Calculated properties

## MoW$_2$Si$_6$ in C222, (010)-plane biaxial strain: -3.6%
PET-OMat-S (machine-learned potential) results
remark: without LO-TO splitting
maximum zone-center phonon frequency (no LO-TO splitting): 471 cm-1

## Sn$_4$Se$_3$S in Pm-3m
HSEsol results
remark: doubtful: the step to a band edge, which was taken from another method's bands, may not hold here
calculated band gap: 0.00 eV
lab value: Sn4Se3S (alloy, Pnma): band gap = 0.94 eV (300 K)

## PtTiTe$_4$ in P2/m
rev-vdW-DF2 results
mass density: 7.822 g/cm3
average distance from each atom to its closest neighbor: 2.736 Å
unit cell dimension a: 5.995 Å
unit-cell edge length b: 3.947 Å
unit-cell edge length c: 6.758 Å
lattice angle β of the conventional cell: 90.48 deg

## NbTaLi$_2$O$_6$ in R3, (0001)-plane biaxial strain: -1%
HSE06@PBE results
calculated band gap: 5.49 eV

## MgCd5Se5Te in Cm
PET-MAD-S 1.6 (machine-learned potential) results
volume per atom: 29.4 Å3/atom

## zinc-blende boron phosphide in F-43m
LDA results
volume per atom: 11.4 Å3/atom
lab value: volume = 11.68 Å³/atom (diffraction)

## NiFe$_4$ in Fmmm
PET-OMat-S (machine-learned potential) results
remark: without LO-TO splitting
maximum zone-center phonon frequency (no LO-TO splitting): 295 cm-1

## CdW$_6$SiSe$_6$ in P-6
PET-OMat-S (machine-learned potential) results
formation energy per atom: -0.03 eV atom⁻¹

## Mg$_2$GeO$_2$Se$_2$ in Cm
MACE-MPA-0 (machine-learned potential) results
formation energy per atom: -1.47 eV atom⁻¹

## Mo$_2$SSe$_2$Te in Cm, under an applied pressure of 4 GPa
PBE+D3(BJ) results
volume per atom: 18.9 Å3/atom

## GeBiSbTe4 in #119
SevenNet-0 (machine-learned potential) results
remark: without LO-TO splitting
maximum zone-center phonon frequency (no LO-TO splitting): 103 cm-1

## MgGeZn$_2$O$_4$ in Cm
MACE-MPA-0 (machine-learned potential) results
formation energy per atom: -1.68 eV atom⁻¹

## Mo2S2SeTe in P3m1
r2SCAN results
calculated minimum direct band gap: 0.570 eV

## MnPt6Ni5 in P4/mmm
PET-OMat-S (machine-learned potential) results
incompressibility: 223 GPa

## Cd$_2$Ti in P6$_3$/mmc
SevenNet-0 (machine-learned potential) results
min. optical phonon freq. at Γ (imag. as negative): 13.86 cm-1

## lithium chromium titanate (LiCrTiO$_4$) in Imma, (010)-plane biaxial strain: +1.6%
rigid-ion Morse (force field) results
strain energy: 4.682 meV per atom
average of the two in-plane principal stresses (tension taken as positive): 4.317 GPa

## AsBrSn<sub>2</sub> in Amm2
LDA results
volume per atom: 25.5 Å3/atom

## Al$_6$CoRh$_3$Ru$_2$ in Pmmm, -1% uniaxial deformation along [001]
MACE-MPA-0 (machine-learned potential) results
strain energy: 1.273 meV per atom
uniaxial stress (tension positive): -3.078 GPa

## GaAl4P5 in Imm2, -0.5% uniaxial strain along [010]
PBE+D3(BJ) results
remark: doubtful
electron band mass: 0.33 mₑ

## Pb2SnTiO6 in P4/mmm, at 3 GPa
PBEsol results
relative volume change: -1.633 %

## Al$_2$BiLaO$_6$ in P4$_2$/mcm, (001)-plane biaxial strain: -2%
r2SCAN results
reciprocal of the direction-averaged inverse hole effective mass: 0.642 mₑ
strain energy: 10.39 meV per atom
average of the two in-plane principal stresses (tension taken as positive): -7.692 GPa

## GaCuCd$_4$O$_6$ in P2/m
PBE results
formation energy per atom: -1.17 eV atom⁻¹

## GaCu in Pm-3m
PBEsol results
volume per atom: 13.6 Å3/atom

## ZrHfSe$_4$ in Cmmm, under an applied pressure of 4 GPa
PBE results
volume per atom: 25.4 Å3/atom

## SnSSe, sheet
HSE06@PBE results
remark: doubtful
E$_{vac}$ − E$_{VBM}$: 6.55 eV

## PZT 50/50 (Pb$_2$ZrTiO$_6$) in Fm-3m
PBE results
formation energy per atom: -2.39 eV atom⁻¹

## CoPdOS in R3m, (11-20)-plane biaxial strain: +2%
PBEsol results
remark: doubtful
near-Fermi-level density of states (DOS, window half-width ≈ 0.2 eV): 0.476 states/eV per atom

## Pb2FeTaO6 in Fm-3m, +3% uniaxial strain along [111], other dimensions held
vdW-DF-C09 results
remark: not the ground state
maximum spin magnetic moment on a single atom: 3.979 μ_B
lab value: unstrained Pb2FeTaO6 (alloy, R3m): ordered moment = 3.08 μB (for Fe, 10 K, neutron powder diffraction)

## antimony (Sb) in Pm-3m, under an applied pressure of 2 GPa
LDA+SOC results
volume per atom: 27.5 Å3/atom
lab value: Sb (Pm-3m) at ambient pressure: volume = 31.55 Å³/atom (diffraction)

## Al$_2$Pt$_3$Co$_3$ in Fmmm, nonmagnetic calculation
PBEsol results
near-Fermi-level density of states (DOS, window half-width ≈ 0.4 eV): 1.268 states/eV per atom
energy difference ΔE relative to the calculation started from ferromagnetic (FM) order: 68.14 meV per Co atom

## In3PAs2 in Pmm2, -2% biaxial strain in the (001) plane
r2SCAN results
volume per atom: 27.0 Å3/atom

## Ti$_3$PbSr$_2$O$_9$ in P4/mmm, under an applied pressure of 4 GPa
PBE results
electron band mass: 0.61 mₑ